At the rMGGAC level, ordered Ga0.5Al0.5N [Pmn2_1, No. 31] ((001) biaxial strain, ε = -3%) (remark: doubtful: the run may have ended in a false, metastable or unconverged electronic or spin state) shows a computed energy band gap of 3.88 eV.

According to r²SCAN, alpha-cristobalite GaPO4 (remark: without LO-TO splitting) has a maximum zone-center phonon frequency (no LO-TO splitting) of 1182 cm-1.

According to CAM-B3LYP, Ga7As5Sb2 [I-4m2] (remark: doubtful: the k-mesh, or the interpolation on it, may be too coarse) has a computed energy band gap of 4.64 eV.

At the v2-sregTM level, NbBSe [R-3m, No. 166] shows a computed energy band gap of 0.00 eV.

At the GGA-PBEsol level, SnCdBa [P6_3/mmc, No. 194] shows an atomic volume of 32.7 Å^3/atom.

According to HSE, CuCo2Al3 [P4/mmm] (on the lattice of AgCo2Al3) (remark: without LO-TO splitting) has a maximum zone-center phonon frequency (no LO-TO splitting) of 370 cm-1.

At the GGA-PBEsol level, CeRbS2 [R-3m, No. 166] shows a lattice parameter a of 4.170 Å, a c lattice constant of 22.68 Å, a crystallographic density Dx of 4.226 g/cc, a mean nearest-neighbour (NN) spacing of 2.954 Å and an avg. distance from Rb to its 6 NNs of 3.322 Å. When CeRbS2 (R-3m) is measured, a = 4.252, c = 22.914 Å (alpha-NaFeO2 type delafossite, 300 K, synchrotron x-ray and neutron powder co-refinement).

At the r²SCAN level, Ag5Hf [P-62m, No. 189] shows a resistivity ρ at 300 K of 22.0 micro-ohm cm.

According to WC, zircon-type VYO4 ((001) biaxial strain, ε = -1.5%) has a computed energy band gap of 2.87 eV. Experiment gives unstrained VYO4 (zircon, I41/amd) a band gap of 3.8 eV (single crystal, optical absorption and reflectance).

At the PBEsol+DMFT level, Rb2VCl3F [Immm] (+2.4% uniaxial strain along [001], other dimensions held) (remark: not the ground state) shows a maximum dynamically screened moment of a d shell in the paramagnetic state of 2.971 μB and a maximum instantaneous local moment of a d shell of 3.021 μB.

According to r²SCAN, Zn2CdMgO4 [I-4m2, No. 119] ((001) biaxial strain, ε = +3%) has a total energy per atom referenced to zero strain of 11.65 meV/atom and an avg. in-plane stress (+ = tension) of 5.584 GPa.

At the GGA-PBEsol level, GeSe2 [P4_12_12, No. 92] shows a lowest q = 0 optical phonon frequency ν_opt (minus sign if imaginary) of 35.78 cm-1.